Calculations on AlIn₃NP₂As (space group Pm) with TPSS yield a density of states within about 0.4 eV of the Fermi level of 0.076 states/eV per atom.

With OFR2, we obtain for WNb5C6 (space group P-6m2) a density of states within about 0.4 eV of the Fermi level of 0.694 states/eV per atom.

With optB86b-vdW, we obtain for intermetallic Y₄Hf₃ZrBi₄ (space group C2/m) a density of states within about 0.4 eV of the Fermi level of 0.966 states/eV per atom.

With HISS, we obtain for intermetallic NiPd₅In₂Sn₄ (space group Immm) a density of states within about 0.4 eV of the Fermi level of 0.223 states/eV per atom and an energy of mixing from Ni3InSn2 and Pd3InSn2 in the P6/mmm structure of 12.74 meV/atom.

Calculations on intermetallic HfFe₃Al₂ (space group Cmmm) with optB86b-vdW+SOC yield a density of states within about 0.4 eV of the Fermi level of 1.035 states/eV per atom, a largest spin moment on one atom of 0.570 μB and a largest orbital moment on one atom, in size of 0.040 μB.

With PBEsol+SOC, we obtain for intermetallic FeSn₂ (space group Fmmm) a density of states within about 0.4 eV of the Fermi level of 0.545 states/eV per atom, a largest spin moment on one atom of 1.658 μB and a largest orbital moment on one atom, in size of 0.050 μB. In the lab, FeSn2 (I4/mcm) shows an ordered moment of 1.7 μB (for Fe, 5 K, magnetic structure in MAGNDATA).

With r2SCAN, we obtain for the tantalum vanadium nitride Ta₄V₂N₃ (space group C2/m) a density of states within about 0.4 eV of the Fermi level of 0.500 states/eV per atom, a highest zone-centre vibration of the computed cell of 657.0 cm⁻¹ and an energy of mixing from Ta2N and V2N in the P-31m structure of 32.75 meV/atom.

Calculations on intermetallic Ti₆MoWCo₄ (space group I4/mmm) with LDA yield a density of states within about 0.4 eV of the Fermi level of 0.967 states/eV per atom.